Simulation summary

KF in Fm-3m, +2.4% biaxial strain in the (001) plane by PBEsol+D3(BJ) => volume 18.6 A^3/atom [experimental value: unstrained KF (Fm-3m): volume = 19.11 Å³/atom (diffraction)]
ZrNbCN in P4/mmm, #123 by PBEsol => volume 11.5 A^3/atom
ZrVTe8 in P422, #89 by PBEsol => electronic density of states near the Fermi level (within about 0.2 eV) 0.381 states/eV per atom, DOS spin polarization near EF 17.01 %, largest local magnetic moment (spin contribution) 0.626 μ_B
3R-MoSSe in R3m by GFN1-xTB (tight binding) (remark: doubtful: it relaxed to a cell whose proportions differ from the given one's by over 8%) => harmonic mean of the directional hole effective masses 1.137 m₀
Ge4N4OS in Cm, -2% biaxial strain in the (001) plane by LDA => E_strain 7.597 meV per atom, average in-plane stress (tensile positive) -4.054 GPa
Sr2RuNbO6 in C2/m, +1% uniaxial strain along [010] by PBEsol => unit-cell parameter a 9.657 angstrom, b lattice parameter 5.635 angstrom, cell length c 5.588 angstrom, theoretical density 6.226 g/cm^3, average distance from each atom to its closest neighbor 2.100 angstrom, min. Nb–1NN distance 1.972 angstrom
TiNbO4 in P-4m2, on the lattice of ScNbO4 by PBEsol => total magnetic moment per atom 0.15 μB per atom
MnPtSb in P-43m, #215 by PET-OMat-S (machine-learned potential) => volume 20.7 A^3/atom [experimental value: MnPtSb (F-43m): volume = 19.81 Å³/atom (diffraction)]
IrPtSi2 in P21/m, #11, under biaxial strain of -1% in the (010) plane by r2SCAN => electronic density of states near the Fermi level (within about 0.2 eV) 0.129 states/eV per atom
In2CTe in R3m, #160, under biaxial strain of +0.5% in the (0001) plane by PBEsol => volume 24.6 A^3/atom
MgZnSn2O6 in R3, #146, under biaxial strain of +3.6% in the (0001) plane by PBE+D3 (remark: doubtful) => harmonic mean of the directional hole effective masses 1.995 m₀
Nb2Ni3Ag in R-3m, #166 by PET-OMat-S (machine-learned potential) => polycrystalline shear modulus in the Voigt-Reuss-Hill approximation 68.17 GPa, Young's modulus E in the Hill approximation 181.4 GPa, C11 279.9 GPa, C12 130.8 GPa, C13 129.2 GPa, C33 266.2 GPa